Computed values

Crystal; Symmetry; Case; Functional; Remark; Theoretical band gap [eV]; observed
C2 Ti1 Zr2; Immm, #71; +3% biaxial strain in (001), no Poisson relaxation; HSE06; -; 0.0; -
Al2 Co1 Mn1 Rh2 Ti2; P4̄m2, #115; -; PBEsol+DMFT; -; 0.0; -
Ag1 S2 Y1; R3m, #160; -; HSE06; -; 2.7; -
Ca3 O1 Si1; Imma, #74; under uniaxial strain of +0.5% in the [010] direction; HSE06; -; 0.6; unstrained Ca3 O1 Si1 (Imma): band gap = 0.87 eV (powder, diffuse reflectance)
Al1 V2; Fmmm, #69; -; HSEsol; -; 0.0; -
La4AgS7; C2/m; -1.2% biaxial strain in the (010) plane; HSE06; doubtful: a missing or small moment may come from starting with too little spin, or none; 0.0; -
Ga2Al3PAs4; Imm2; on the lattice of In2Al3PAs4; evGW0@r2SCAN; -; 1.8; -
ordered Cd₀.₅Mg₀.₅Se; Cmc2₁, #36; -; PBEsol; -; 0.6; -
BaSr3Ce2O6; C2; -; r2SCAN; -; 0.0; -
Cs1 I2 K1 O6; Pm, #6; ε_biax = +1.5% in the (001) plane; r2SCAN; -; 3.3; -
In5AlAs4Sb2; Pmm2; -; PBEsol0; doubtful: the run may have ended in a false, metastable or unconverged electronic or spin state; 0.6; -
Co1 Pt5 Zn4; P4/mmm, #123; ε_biax = -0.5% in the (001) plane; r2SCAN+rVV10; -; 0.0; -
CSe2; Pa-3; -; HSEsol; -; 3.1; -
Hf1 Te6 V1 Zr1; Cm, #8; spin-paired calculation; rVV10; -; 0.0; -
Au3 Mn2 Pd3; Pmmm, #47; -; PBEsol+DMFT; -; 0.0; -
Ca3 Ni2 O5; Cmmm, #65; -; r2SCAN; -; 0.0; -
B1 Mg3 N3; P4/mmm, #123; -; evGW@r2SCAN; -; 2.1; -
Ba2 O8 Si3; P2₁, #4; ε_biax = +0.75% in the (001) plane; HSE06; -; 6.3; -
Pt1 Se8 Sn2 V1; P3̄m1, #164; -; PBEsol+DMFT; -; 0.0; -
F6 In2 Zr1; P3̄1m, #162; under 3 GPa; HSE06; -; 2.6; -
Li2 Pb1 S2 Se2 Sn1; P4̄2₁m, #113; -; HLE16; -; 2.3; -
Al2 Au1 Cu1 S4; I4̄, #82; under 2 GPa; HSE06; -; 2.7; -
Pb4 Se4 Te1 Zn1; Cm, #8; at the lattice parameters of Pb₄SnSe₄Te; PBEsol; -; 0.6; -
Hf2 S5 Se1 Zr1; Cm, #8; -; HSE12; -; 1.9; -
Ge2 In1 Mg1 Pd8 Pt2; I4/mmm, #139; -; BLYP; -; 0.0; -
Bi1 Ca1 Fe2 O6; R3, #146; spin-paired calculation; PBEsol; -; 0.0; -
Ag1 Al2 Cu1 Te4; C2, #5; -; vdW-DF3-opt1; -; 1.0; -
Pb3 S1 Se3 Zn1; Amm2, #38; under 1.5 GPa; HSE06; -; 0.8; -
O5 Se1 Sn2; P4̄2₁c, #114; -; HSE06; -; 4.1; -
CaCu4SbAs; Cmmm; -; r2SCAN; -; 0.0; -
Al1 Ir2 Ti1; Fm3̄m, #225; -; LDA; -; 0.0; -
Br10 Cl2 Cs3 Ir2 Rb1; Pmm2, #25; under 8 GPa; HSE12; doubtful: the run may have ended in a false, metastable or unconverged electronic or spin state; 0.0; -